Simulation summary

| crystal | space group | case | theory | volume [Å^3/atom] | experiment |
|---|---|---|---|---|---|
| trigonal MgZn2S2Se | P3m1, no. 156 | - | vdW-DF-C09 | 22 | - |
| A-type Y2O3 | P-3m1, no. 164 | (10-10)-plane biaxial strain: +1% | LDA | 13 | unstrained Y2O3 (Ia-3): volume = 15.07 Å³/atom (298 K, diffraction) |
| zinc-blende SiGe | F-43m | - | PBE | 22 | - |
| monoclinic InGa3As4 | Pm, no. 6 | - | PBEsol | 24 | - |
| Cr3Si-type Ti3Pt | - | - | PET-OMat-S (machine-learned potential) | 16 | volume = 15.91 Å³/atom (diffraction) |
| Ba2CaWS6 | I4/m | +1% biaxial strain in the (100) plane | CHGNet 0.3.0+D3(BJ) (machine-learned potential) | 24 | - |
| monoclinic Co2PdNiGe4 | Pm, no. 6 | - | PET-OMat-S (machine-learned potential) | 14 | - |
| 2H-GaP | - | (0001)-plane biaxial strain: -1.5% | PBE | 20 | unstrained GaP (F-43m): volume = 20.24 Å³/atom (diffraction) |